First-principles data

Compound; Space group; Case; Functional; Remark; Result; experimental value
NbC; P-6m2; +1.6% uniaxial strain along [0001], other dimensions held; HSE12; -; calculated electronic band gap 0.00 eV; unstrained NbC (Fm-3m): band gap 0 eV (a metal, no gap)
BiSe2; No. 2; -; rVV10; doubtful; directional harmonic mean hole mass ⟨1/m_h*⟩⁻¹ 0.338 m_e; -
N; No. 71; -; DFT-LDA; doubtful: it relaxed to a cell whose proportions differ from the given one's by over 8%; atomic volume 16.2 Å³/atom; -
TiNi6Ge; No. 123; -; DFT (r2SCAN); -; atomic volume 11.2 Å³/atom; -
lithium niobite (LiNbO2); -; -1.5% [1-100] uniaxial strain; PET-OMAD-S (machine-learned potential); -; "energy relative to the unstrained structure 2.448 meV/atom; uniaxial tensile stress (negative in compression) -5.615 GPa"; -
Sn4S3SeTe4; P3m1; -; rev-vdW-DF2; -; atomic volume 26.9 Å³/atom; -
Mg2YPO6; No. 146; -; SevenNet-l3i5 (machine-learned potential); -; "shear modulus (VRH average) 74.99 GPa; VRH-averaged elastic modulus E 194.6 GPa; second-order elastic constant C11 283.7 GPa; second-order elastic constant C12 126.6 GPa; second-order elastic constant C13 93.98 GPa; second-order elastic constant C33 253.0 GPa"; -
Hf3PbO; No. 63; -3% biaxial strain in (010), no Poisson relaxation; DFT (PBEsol); doubtful; energy relative to the unstrained structure 32.66 meV/atom; -
Cr; No. 229; sheared by +6.75% between the [001] and [110] axes; DFT (r2SCAN); -; "electronic DOS in a window of about ±0.2 eV centered on the Fermi energy 0.631 states/eV per atom; mean carrier speed at the Fermi energy 5.596 10⁵ m/s"; -
C14H4F6N4; No. 2; -; HSE06+D3(BJ); -; "calculated lowest direct band-gap energy E_dir 3.487 eV; shear modulus (VRH average) 3.81 GPa; VRH-averaged elastic modulus E 10.08 GPa; ν_H 0.324"; -
RuIrO4; No. 65; +2% [010] uniaxial strain; OFR2; -; atomic volume 10.7 Å³/atom; -
Cu7S5SeTe; No. 160; -; PET-MAD-S 1.6 (machine-learned potential); -; atomic volume 18.6 Å³/atom; -
BiCrCl6; No. 5; parallel magnetic moments; rVV10; -; largest on-site spin moment 2.622 μ_B; -
beta-CuCNS; No. 186; -; mBEEF; -; calculated electronic band gap 2.56 eV; band gap 3.6 eV
CoCu; No. 129; at 10 gigapascals; PBEsol+SOC; -; "electronic DOS in a window of about ±0.2 eV centered on the Fermi energy 0.953 states/eV per atom; largest on-site spin moment 1.469 μ_B; largest orbital moment magnitude on any atom 0.064 μ_B"; -
Ir3Sn4; No. 166; -; MACE-MPA-0 (machine-learned potential); -; formation energy per atom -0.23 eV/atom; -
Sc2RhCu; Fm-3m; -; DFT (PBEsol); -; "electronic DOS in a window of about ±0.2 eV centered on the Fermi energy 0.656 states/eV per atom; mean carrier speed at the Fermi energy 5.294 10⁵ m/s; shear modulus (VRH average) 44.05 GPa; VRH-averaged elastic modulus E 118.1 GPa; second-order elastic constant C11 169.5 GPa; second-order elastic constant C12 100.7 GPa"; -
C8H6CrO4; No. 2; -; hybrid DFT (HSE06); doubtful: it includes the strain energy of another functional's geometry; formation energy per atom -0.33 eV/atom; -
Zr2PtRu3Si4; No. 115; -; DFT (r2SCAN); -; "ρ 8.405 g/cm³; mean distance to the closest neighbouring atom 2.476 Å; a-axis length 4.033 Å; length of lattice vector c 9.633 Å; Ru-site bond distance averaged over the first neighbor shell 2.361 Å"; -
Ir3B2; No. 74; -1.5% [001] uniaxial strain; DFT (r2SCAN); -; calculated electronic band gap 0.00 eV; -
Fe2Cr3S8; No. 160; -; LAK; -; net magnetization 0.31 μB/atom; -
Y5Cu4Ga; No. 123; at 4 gigapascals; DFT (r2SCAN); -; "a-axis length 3.425 Å; length of lattice vector c 17.18 Å; ρ 6.332 g/cm³; mean distance to the closest neighbouring atom 2.959 Å; shortest Y–neighbor distance in the first coordination shell 2.946 Å; largest Y–ligand distance in the first coordination shell 3.620 Å"; -
IrSn2; No. 12; -; DFT (r2SCAN); -; formation energy per atom -0.22 eV/atom; -
Xe; No. 229; at 0.5 gigapascals; QSGW; -; "absorption edge at α = 10 μm⁻¹ 10.49 eV; reflectance at 589 nm 3.805 %; n(589 nm) 1.485; imaginary part of the refractive index at 589 nm 0.000; n(193 nm) 1.581; imaginary part of the refractive index at 193 nm 0.000"; Xe (solid, Fm-3m) at ambient pressure: refractive index 1.49 (at 488 nm, 60 K)